Calculated properties

Q: What does DFT-PBEsol give for beta-cristobalite silica (I$\bar{4}$2d, #122) (biaxially strained by -1% in the (001) plane)?
A: The volume per atom is 15.1 A^3/atom.
In the lab, unstrained SiO2 (P3221) shows a volume of 12.55 Å³/atom (diffraction).

Task: estimate the DFT-PBEsol result for CHfSiZr (P4/mmm, #123).
Answer: volume per atom 15.6 A^3/atom

Task: estimate the DFT-PBE result for rutile-type rhodium dioxide.
Answer: volume per atom 10.7 A^3/atom

Task: estimate the PET-OMAD-S (machine-learned potential) result for Ca2MgC3N6 (C2/m).
Answer: volume per atom 13.0 A^3/atom

Q: What does rSCAN give for zinc-blende cadmium telluride?
A: The volume per atom is 35.3 A^3/atom.
Measurements on it find a volume of 34.01 Å³/atom (diffraction).

Task: estimate the rev-vdW-DF2 result for CaGe2 (I4/mmm).
Answer: volume per atom 24.3 A^3/atom

Task: estimate the DFT-PBEsol result for yttrium gallium nitride (YGaN$_2$) (P$\bar{4}$m2, #115) (biaxially strained by -3% in the (001) plane).
Answer: volume per atom 14.1 A^3/atom

Q: What does DFT-PBE give for AlB2-type TiB2 (P6/mmm)?
A: The volume per atom is 8.5 A^3/atom.
Experiment gives it a volume of 8.55 Å³/atom (diffraction).